Simulation summary

| Crystal | Symmetry | System | experiment | Functional | Result |
|---|---|---|---|---|---|
| BaV6O11 | #194 | - | - | SCAN | net magnetic moment μ 0.6 μB/atom |
| skutterudite CoAs3 | #204 | - | volume = 17.26 Å³/atom (diffraction) | revPBE+D3 | V/N 17 Å3/atom |
| ZrSiS | #129 | - | a = 3.544 Å (tetragonal) | RPBE | lattice parameter a 3.573 angstrom; unit-cell edge length c 8.215 angstrom |
| KTP-type TlTiO(PO4) | - | - | - | r2SCAN+D4 | total (electronic + ionic) dielectric constant 27 |
| Ce3Al | P63/mmc | - | volume = 29.27 Å³/atom (diffraction) | HSE06+D3 | V/N 28 Å3/atom |
| perovskite KNiF3 | #221 | - | a = 4.011 Å (cubic, single crystal, 295.6 K, X-ray Bond technique) | RPBE | lattice parameter a 4.145 angstrom |
| KTaO3 | Pm-3m | - | smallest direct gap = 4.15 eV (295 K, spectroscopic ellipsometry) | PBE0 | theoretical E_g (direct) 4.97 eV |
| shcherbinaite (V2O5) | - | cell and ions relaxed in r2SCAN+rVV10 | band gap = 2.4 eV | TASK | theoretical band gap E_g 2.4 eV |
| NaLuS2 | #166 | - | - | PBE0 | theoretical band gap E_g 4.0 eV |
| chalcopyrite AgGaSe2 | - | - | formation enthalpy = -239.4 kJ/mol (298 K, EMF) | PBE+D3 | E_f -0.4 eV per atom |
| tetragonal CsPb2Br5 | I4/mcm | on the r2SCAN+rVV10 structure | optical gap = 3.4 eV (tetragonal layered, single crystal, UV-vis absorption) | DFT-HSE06 | theoretical band gap E_g 3.9 eV |
| 1T-TiSe2 | #164 | - | - | MS2, Reuss's bound, as under hydrostatic pressure | bulk modulus B_0 14 GPa |